| compound | space group | system | lab value | functional | remark | result |
|---|---|---|---|---|---|---|
| Mg3ZnS4 | P4/mmm | - | - | revPBE | - | theoretical smallest direct gap 1.878 eV |
| Fe2CoNi | P2/m | -2% uniaxial strain along [010] | - | DFT-PBEsol | - | magnetic moment 1.86 μB/atom |
| TiNb3Li4 | Im-3m | -3% biaxial strain in the (111) plane | - | DFT-PBEsol | - | lowest optical phonon at the zone centre (negative if imaginary) 47.09 cm⁻¹ |
| PZT 50/50 | Amm2 | - | - | PET-OMat-S (machine-learned potential) | - | volume 14.3 Å³/atom |
| InAl2N3 | Immm | - | - | DFT-r2SCAN | doubtful | hole mass (harmonic mean over directions) 0.714 m_e |
| titanium | P6/mmm | +2% biaxial strain in the (10-10) plane | - | GFN1-xTB (tight binding) | - | energy relative to the unstrained cell 10.98 meV/atom; mean in-plane stress, positive in tension 4.234 GPa |
| CdZn3Se4 | R3m | - | - | MACE-MPA-0 (machine-learned potential) | - | formation energy -0.69 eV/atom |
| GaInO3 | R3c | - | GaInO3 (β-Ga2O3 type, C2/m): band gap = 3.3 eV (approximate) | DFT-PBE | - | theoretical band gap 1.67 eV |
| HfMoN2 | P-6m2 | - | - | MS2 | - | density of states within about 0.2 eV of the Fermi level 0.420 states/eV per atom; mean Fermi velocity 4.748 10⁵ m/s |
| 2H-tungsten diselenide | P63/mmc | +2.4% biaxial strain in the (0001) plane | unstrained WSe2 (P63/mmc): volume = 20.15 Å³/atom (diffraction) | GFN1-xTB (tight binding) | - | volume 19.6 Å³/atom |
| Mo2Fe2NiSi4 | P3m1 | - | - | MACE-MPA-0 (machine-learned potential) | - | shear modulus (Hill average) 37.97 GPa; Young's modulus (Hill average) 105.7 GPa; elastic constant C11 211.8 GPa; elastic constant C12 135.7 GPa; elastic constant C13 139.3 GPa; elastic constant C33 220.0 GPa |
| NiFe | R-3m | - | - | WC | doubtful: it includes the strain energy of another functional's geometry | formation energy 0.02 eV/atom |
| LaY2GaO6 | P3m1 | - | - | DFT-r2SCAN | - | theoretical smallest direct gap 2.557 eV |
| BeBrCl | Ima2 | +2% uniaxial strain along [001] | - | PBE+D3(BJ) | - | volume 24.7 Å³/atom |
| W3MoS6Te2 | Pm | -0.75% biaxial strain in the (001) plane | - | r²SCAN+D3(BJ) | - | volume 19.8 Å³/atom |
| TaTi2C3 | P-3m1 | - | - | DFT (LDA) | - | theoretical band gap 0.00 eV |
| hexagonal FeGe | P6/mmm | spins ferromagnetic | FeGe (P6/mmm): ordered moment = 1.7 μB (for Fe, roughly) | DFT-r2SCAN | - | density of states within about 0.4 eV of the Fermi level 0.561 states/eV per atom; spin polarisation near the Fermi level -5.16 %; largest spin moment on one atom 2.145 μB |
| InSbSe2Te | R3m | on the lattice of BiSbSe2Te | - | GW (G₀W₀@PBE) | - | theoretical smallest direct gap 1.167 eV |
| Al2Ga2PAs3 | Pm | - | - | vdW-DF-cx | doubtful: it includes the strain energy of another functional's geometry | formation energy -0.42 eV/atom |
| tetragonal perovskite lead titanate | - | +2% biaxial strain in the (110) plane | unstrained PbTiO3 (P4mm): electronic permittivity = 6.25; unstrained PbTiO3 (tetragonal, P4mm): refractive index = 2.75 (at 589 nm) | DFT-PBEsol | - | lowest optical phonon at the zone centre (negative if imaginary) 84.77 cm⁻¹; mean electronic relative permittivity 6.954; long-wavelength refractive index (mean over directions) 2.637 |
| Ba3Sr3Sn2S2 | P-4m2 | - | - | PET-OMat-S (machine-learned potential) | - | lowest optical phonon at the zone centre (negative if imaginary) -25.67 cm⁻¹ |
| scheelite hafnium germanate | - | - | - | SevenNet-0+D3(BJ) (machine-learned potential) | without LO-TO splitting | highest zone-center phonon 743 cm-1 |
| GaAlNAs | Pmm2 | on the lattice of GaAlNP | - | PBE+D3(BJ) | - | density of states within about 0.2 eV of the Fermi level 0.142 states/eV per atom |
| germanium carbide | P63/mmc | - | - | DFT (LDA) | - | volume 15.3 Å³/atom |
| Cs2PbMgBr6 | Pmm2 | - | - | DFT-PBE | - | volume 37.5 Å³/atom |
| 24R-silicon carbide | - | at 1.5 GPa | SiC (24-layer polytype, R3m) at ambient pressure: volume = 10.37 Å³/atom (diffraction) | Vashishta (force field) | - | volume 10.3 Å³/atom |
| Hf2TiSe6 | P-3m1 | on the lattice of Hf2ZrSe6 | - | PBE+D3(BJ) | - | shear modulus (Hill average) 22.31 GPa; Young's modulus (Hill average) 52.39 GPa; elastic constant C11 100.1 GPa; elastic constant C12 16.03 GPa; elastic constant C13 5.29 GPa; elastic constant C33 30.04 GPa |
| Na6SbBi | P-6m2 | - | - | PET-MAD-S 1.6 (machine-learned potential) | - | volume 29.9 Å³/atom |
| Ge3Sn3N8 | R-3m | -2% biaxial strain in the (11-20) plane | - | DFT-PBEsol | - | strain normal to the (11-20) plane 1.150 % |
| Hf2ZrNbO8 | R3m | - | - | MACE-MPA-0 (machine-learned potential) | - | bulk modulus 259 GPa |
| MgCdZn2O4 | C2 | Amm2 order | - | DFT-PBE | doubtful: it relaxed to a cell whose proportions differ from the given one's by over 8% | volume 14.0 Å³/atom |
| SiSe2 | I-42d | - | - | DFT-PBE | - | bulk modulus 19 GPa |